Ba$_3$Al$_5$ (space group #194) by MS-B86bl → density of states N(E) averaged over approximately E$_F$ ± 0.4 eV 0.432 states/eV per atom
Ta2AuAl (space group I4/mmm), (100) surface, 3.9 Å film by vdW-DF3-opt1 (remark: doubtful: it includes the strain energy of another functional's geometry) → surface energy per unit area 2.30 J/m^2
SrMoO$_4$ (space group #63) by DFT (PBEsol) → V/N 16.3 Å^3/atom; vs measured: SrMoO4 (I41/a): volume 14.59 Å³/atom (diffraction)
MgTi$_4$InC$_2$ (space group #187) by r2SCAN meta-GGA → a-axis length 3.113 Å, unit cell dimension c 14.55 Å
HfNb$_2$Mo$_8$ (space group #12), (110) face, 9.3 Å thick by DFT (PBEsol) → electron work function 3.86 eV
NiIn$_2$GeO$_6$ (space group #146), Ni$_{\mathrm{Ge}}^{0}$, 40 atoms per supercell, pure elements as reference by DFT (PBEsol) → ΔE$_f$ 2.72 eV
ScAlGe (space group Cmcm), (010) surface, 4.9 Å film by DFT (PBEsol) → density of states N(E) averaged over approximately E$_F$ ± 0.2 eV 0.359 states/eV per atom
MnNiS$_4$ (space group #12) by rVV10 → E$_{form}$ -0.52 eV/atom
TiV3C2P2 (space group P3m1), neutral V vacancy (site 2 of 3), 32-atom cell by r2SCAN meta-GGA → average outward displacement of the defect's nearest neighbors 0.011 Å, largest displacement magnitude among host-lattice atoms 0.070 Å
Rb$_9$BaCu$_2$Sb$_4$ (space group #8), two solute atoms near each other by HSE12 (remark: doubtful: it includes the strain energy of another functional's geometry) → pair interaction energy E$_{int}$ (negative values indicate attraction) -0.468 eV
ScIr2As2 (space group Fmmm) by rSCAN → density of states N(E) averaged over approximately E$_F$ ± 0.4 eV 0.557 states/eV per atom
HfV$_8$Mo$_3$ (space group #156), Va$_{\mathrm{V}}^{0}$ (site 1 of 4), 36-atom simulation cell by HSE06 hybrid DFT → density of states N(E) averaged over approximately E$_F$ ± 0.4 eV 0.573 states/eV per atom
In$_2$AlNP$_2$ (space group #44) by HISS → calculated direct band gap 1.053 eV
Ba$_3$Y$_4$O$_9$ (space group #146), Eu$_{\mathrm{Y}}$ (site 2 of 4), 1 of 8 replaced by DFT (PBEsol) → ΔE$_{sub}$ 1.82 eV
ordered Zr$_{0.8}$Ti$_{0.2}$C (space group #166) by DFT-LDA → density of states N(E) averaged over approximately E$_F$ ± 0.4 eV 0.173 states/eV per atom
CsSc$_3$Cu$_2$Te$_6$ (space group #12), Cu$_{\mathrm{Sc}}^{0}$ (6-fold site), 36 atoms per supercell, pure elements as reference by SCAN+rVV10 (remark: doubtful: it includes the strain energy of another functional's geometry) → ΔE$_f$ 4.48 eV
SrMg$_4$ (space group #87) by HISS → density of states N(E) averaged over approximately E$_F$ ± 0.2 eV 0.386 states/eV per atom
Cu$_2$SiS$_2$Se (space group #44), (010) face, 22.0 Å thick by HSE06 hybrid DFT → surface energy per unit area 0.26 J/m^2
Zr$_6$PtSb$_2$ (space group #157), In$_{\mathrm{Sb}}$, 1 of 12 replaced by MS-B86bl → density of states N(E) averaged over approximately E$_F$ ± 0.4 eV 0.772 states/eV per atom
Ni4CuIn (space group F-43m), neutral In vacancy, 24-atom cell by DFT-LDA (remark: not the ground state; doubtful) → density of states N(E) averaged over approximately E$_F$ ± 0.4 eV 1.083 states/eV per atom
Pd$_2$SiGeSe$_6$ (space group #8) by HSE06 hybrid DFT (remark: doubtful: it includes the strain energy of another functional's geometry) → mixing energy relative to PdGeSe$_3$ and PdSiSe$_3$ in the C2/m structure 0.499 meV per atom
ordered LaSe0.5S0.5Te2 (space group Amm2) by rVV10 → E$_{form}$ -1.29 eV/atom
Ca$_2$PdNi$_3$As$_4$ (space group #115), Vac$_{\mathrm{Ca}}^{0}$, 30 atoms per supercell, pure elements as reference by SevenNet-l3i5 (machine-learned potential) → ΔE$_f$ 2.97 eV
Ca6YSe8 (space group I4/mmm), Ta substituting for Ca, 1 in 12 by r2SCAN+SOC → density of states N(E) averaged over approximately E$_F$ ± 0.4 eV 0.210 states/eV per atom